First-principles data

LDA run on cubic antiperovskite Ni3ZnN finished: electronic density of states near the Fermi level (within about 0.4 eV) = 0.756 states/eV per atom
revTPSS run on Ti2Ir6B (Fm-3m, No. 225), vanadium-for-Ti substitution, 1 in 8 (remark: doubtful: it includes the strain energy of another functional's geometry) finished: substitution energy E_sub = 1.7 eV
r2SCAN+rVV10 run on CrNi2 (I4/mmm), (001) surface, 10.7 Å film (remark: doubtful: it includes the strain energy of another functional's geometry) finished: surface energy γ = 2.8 J m⁻²
PBEsol+DMFT run on CoPtNi6 (P-6m2), neutral Ni vacancy (site 1 of 2), 24-atom cell finished: largest long-lived d-shell local moment in the paramagnetic state = 1.589 Bohr magnetons, max. d-shell μ_inst = 1.874 Bohr magnetons
GGA-PBEsol run on ScCu9In2 (C2/m), neutral H interstitial, 36-atom cell finished: electronic density of states near the Fermi level (within about 0.4 eV) = 0.444 states/eV per atom
SevenNet-l3i5 (machine-learned potential) run on Co7Ag5Cu2 (P3m1, No. 156) finished: bulk modulus = 142 GPa
r²SCAN run on Sc5As4Se (C2/m, No. 12), Bi-for-As substitution (Bi(As)) (site 2 of 2), 1 in 12 finished: substitution energy E_sub = 2.1 eV
vdW-DF3-opt1 run on CaAuBi (R-3m), neutral Au-on-Bi antisite, 24-atom cell, from the pure elements (remark: doubtful: it includes the strain energy of another functional's geometry) finished: defect formation enthalpy ΔH_f = 0.6 eV
r²SCAN run on Cu3Au-type PdCu3, Sc-for-Pd substitution (Sc(Pd)), 1 in 8 finished: lattice parameter along the a axis = 3.689 Å, average distance from the dopant site to its 12 nearest neighbors = 2.646 Å, relative change in volume per atom = 1.429 %
MACE-MPA-0 (machine-learned potential) run on Zr5Fe4Rh (110) surface (P4/mmm, No. 123), 6.7 Å film finished: surface energy γ = 1.8 J m⁻²
HSE run on ZnGaNO (Pmc21), (010) surface, 5.6 Å film finished: calculated minimum direct energy gap = 3.188 eV
HSE run on Pd4CuAl3 (110) surface (P4/mmm, No. 123), 10.7 Å film finished: calculated VBM–CBM gap = 0.0 eV
HSE06+D3 run on MgGeO3 (P2_1/m, No. 11), two-dimensional structure, 2 layers finished: calculated minimum direct energy gap = 5.569 eV; vs measured: bulk MgGeO3 (Pbca): optical gap 5.68 eV (polycrystal, 295 K, diffuse reflectance)
r²SCAN run on Cs4Pb4I3Cl9 (Pm) finished: volume = 37 Å³ per atom
r²SCAN run on Ca2HfIr3 (P6_3/mmc, No. 194), neutral vacancy on the Ca sublattice (V(Ca)), 36-atom cell, from the pure elements finished: defect formation enthalpy ΔH_f = 2.1 eV
HSE run on BaGa3, (10-11) film, about 7 Å thick, with Al for the outermost Ga finished: workfunction = 3.6 eV